Calculated properties

When MnNb [#166] is calculated with PBEsol, the calculated band gap is 0.00 eV.
We ran PBE on Ta2TiC3 [P-3m1] (-1.5% biaxial strain in the (11-20) plane) and found that its unit-cell edge length a is 3.113 Å, its lattice parameter c is 7.545 Å, its calculated density is 11.56 g cm⁻³, its mean distance to the closest neighbouring atom is 2.177 Å, its distance from carbon to the closest atom in its first coordination shell is 2.162 Å and its longest C–neighbour distance in the first coordination sphere is 2.231 Å.
We ran HSE06@PBE on zinc(II) chloride [#136] and found that its calculated band gap is 4.35 eV.
We ran SevenNet-l3i5 (machine-learned potential) on Pt5Co2Mn3 [#10] and found that its formation energy from the elements is -0.25 eV/atom.
When BaSrTi2O6 [I4mm] (+2.4% biaxial strain in the (001) plane) is calculated with PBEsol, the volume per atom is 12.6 Å^3/atom.
We ran GW (G0W0 from PBEsol) on ZnMgSe2 [#160] and found that its calculated band gap is 2.98 eV.
When SrC2N2S2 [#15] (-1% biaxial strain parallel to (001)) is calculated with PET-OMAD-S (machine-learned potential), the strain energy is 0.883 meV atom⁻¹ and the average in-plane stress (tensile positive) is -0.671 GPa.
We ran PBE on a nanosheet of ZrHf2S6 (remark: doubtful) and found that its electron band mass is 0.45 m0.
We ran PBE on NiSi2 [Fm-3m] (+2.4% uniaxial strain along [001]) and found that its volume per atom is 13.5 Å^3/atom. In the lab, unstrained NiSi2 (Fm-3m) shows a volume of 13.17 Å³/atom (diffraction).
When antimony sulfide bromide [#62] ((100) biaxial strain, ε_∥ = +2.4%, ε_⊥ = 0) is calculated with PBE+D3(BJ) (remark: doubtful: the k-points may have missed a band edge, or a crossing of bands), the electron band mass is 0.41 m0.
When Ga2InYO6 [#146] is calculated with SevenNet-l3i5 (machine-learned potential), the compression modulus is 165 GPa.
We ran GFN1-xTB (tight binding) on Chevrel-phase Mo6LiSe8 [#148] (-1.5% biaxial strain parallel to (0001)) and found that its near-Fermi-level density of states (DOS, window half-width ≈ 0.4 eV) is 0.730 states/eV per atom, its strain energy is 1.631 meV atom⁻¹ and its average in-plane stress (tensile positive) is -1.298 GPa.